Within r²SCAN, β-tin elemental silicon is found to have a longitudinal acoustic velocity (polycrystalline average) of 7.662 km s⁻¹, a transverse wave speed c_T in a polycrystalline solid of 4.136 km s⁻¹ and an elastic-constant Debye temperature T_D of 553.8 K. In the lab, Si (Fd-3m) shows a longitudinal speed of sound of 8.95 km/s (298 K, isotropic average from elastic moduli), a transverse speed of sound of 5.39 km/s (single crystal) and a Debye temperature of 647 K. A sheet of In4Te2SeS (+1.5% uniaxial strain along a shortest lattice vector, other dimensions held) was studied in LDA (remark: doubtful), where its VBM depth below vacuum equals 5.56 eV. Within RPBE, TaNbC2 in P-3m1 is found to have an electronic density of states near the Fermi level (within about 0.4 eV) of 0.323 states/eV per atom. Within GGA-PBE, Al₈Mn₄Tb in I4/mmm is found to have a formation energy of -0.35 eV per atom. alpha-zirconium in P6₃/mmc was studied in GGA-PBEsol (remark: without LO-TO splitting), where its top zone-centre optical mode equals 157 cm⁻¹. Within PBE0, Rb5PH2 in P4/mmm is found to have a theoretical minimum direct energy gap of 1.495 eV. Within optB88-vdW, 3R-copper scandium oxide is found to have a frequency of the lowest Γ-point optical mode (negative values denote imaginary frequencies) of 113.3 cm⁻¹. InLiOTe in Pmm2 ((001) biaxial strain, ε = -2.25%) was studied in GGA-PBE (remark: doubtful), where its minimum first-shell distance around O equals 2.144 Å and its longest O bond length in the first coordination shell equals 2.152 Å. Within MACE-MPA-0 (machine-learned potential), SnSi₅C₆ in R3 (+1.6% (0001) biaxial strain, out-of-plane dimension fixed) is found to have an elastic strain energy of 8.861 meV per atom and an average in-plane normal stress (+ tensile, − compressive) of 7.412 GPa. Pt3PdSi2 in Amm2 was studied in r²SCAN, where its cell volume per atom equals 14.5 Å3/atom. Y₂Ge₂O₅ in P3̄m1 was studied in HSE, where its theoretical minimum direct energy gap equals 1.651 eV. Within GGA-PBEsol, Fe₃MoSr₄O₁₂ in P4/mmm (uniaxially strained by +1.5% along [100]) is found to have a cell length c of 7.623 Å, a ρ of 5.808 g/cm^3, an avg. NN distance r_NN of 2.058 Å, a minimum first-shell distance around Mo of 1.908 Å, a longest Mo bond length in the first coordination shell of 1.914 Å and a mean ε_trans of -0.403 %. Within LAK, Sn3SiC4 in P-43m (+1.6% biaxial strain in the (001) plane, other dimensions held) is found to have a CBM effective mass of 0.26 m_0. ordered ScIn₀.₅Ga₀.₅O₃ in R3 ((112̄0) biaxial strain, ε = -2%) was studied in GGA-PBEsol, where its theoretical minimum direct energy gap equals 3.884 eV. Within GGA-PBEsol, ZrPbLa₂O₆ in R3̄ is found to have a ρ of 6.925 g/cm^3, an avg. NN distance r_NN of 2.191 Å, an a-axis lattice constant of 6.154 Å, a cell length c of 14.75 Å and an average Zr-site bond length (6 nearest neighbors) of 2.102 Å. Within HSE06@PBE, Sn₂RbKO₃ in R3̄m (+1.6% (0001) biaxial strain, out-of-plane dimension fixed) is found to have a theoretical minimum direct energy gap of 1.649 eV. Within RPBE, NiCoGeSi in Pm is found to have a theoretical E_gap of 0.00 eV. InF₃ (indium trifluoride) in R3̄c was studied in LDA (VWN), where its theoretical minimum direct energy gap equals 3.736 eV. Experiment gives it a band gap of 8.2 eV. A sheet of BiSb3Se6 was studied in HSE06@PBE, where its theoretical minimum direct energy gap equals 1.287 eV. Within GGA-PBE, ZnSe (zinc monoselenide) (lattice fixed to that of ZnS) is found to have an isotropic shear modulus μ (Hill approximation) of 24.62 GPa, a Young's modulus E in the Hill approximation of 68.78 GPa, an elastic tensor component C11 of 129.4 GPa, an elastic tensor component C12 of 101.6 GPa and an elastic tensor component C44 of 36.11 GPa. Experimentally, unstrained ZnSe (F-43m) has a shear modulus of 28.5 GPa (polycrystal), a Young's modulus of 75.4 GPa (polycrystal, ultrasonic pulse-echo overlap), a C11 of 81 GPa (298 K) and a C44 of 40.6 GPa (298 K). Experimentally, unstrained ZnSe (cubic, F-43m) has a C12 of 50.2 GPa (single crystal, 298 K). B3 silver monobromide was studied in PBEsol+D3(BJ), where its CBM effective mass equals 0.16 m_0. When AgBr (Fm-3m) is measured, the electron mass is 0.215 m_e. AlB2N3 in C2/m was studied in rVV10 (remark: doubtful), where its hole effective mass (harmonic mean over directions) equals 1.137 m_0. HgBa2CdO4 in P4/mmm (on the lattice of HgBa2CuO4) was studied in GGA-PBEsol, where its avg. NN distance r_NN equals 2.188 Å and its average Cd-site bond length (4 nearest neighbors) equals 1.936 Å. CsCl-type caesium iodide was studied in GGA-PBE, where its cell volume per atom equals 50.9 Å3/atom. Experimentally, CsI (Pm-3m) has a volume of 47.62 Å³/atom (diffraction). Within GGA-PBEsol, cubic scandium(III) nitride (-3% (001) biaxial strain, out-of-plane dimension fixed) is found to have an avg. NN distance r_NN of 2.169 Å, a minimum first-shell distance around Sc of 2.169 Å and a longest Sc bond length in the first coordination shell of 2.236 Å. VNbO4 in I-4m2 was studied in optB88-vdW (remark: doubtful: it includes the strain energy of another functional's geometry), where its total-energy difference E − E_P21/c equals 52.70 meV per atom. MnPt (platinum manganese) in P4/mmm ((001) biaxial strain, ε = +2%) was studied in GGA-PBEsol, where its magnetic moment per atom equals 0.00 μB/atom. Mo₃VC₂ in Pc ((001) biaxial strain, ε = +2%) was studied in PET-OMAD-S (machine-learned potential), where its cell volume per atom equals 12.1 Å3/atom. Ni₆FeMn in P4/mmm was studied in GGA-PBEsol, where its magnetic moment per atom equals 1.23 μB/atom. Within GGA-PBE, ordered W₀.₇₅Mo₀.₂₅O₃ in Pmmm (uniaxially strained by +1% along [100]) is found to have a cell volume per atom of 14.1 Å3/atom. Within GGA-PBEsol, KVSe2 in C2/c is found to have a cell volume per atom of 27.3 Å3/atom. Within LAK, AsAl₃N₄ in P4̄3m is found to have a theoretical E_gap of 0.00 eV.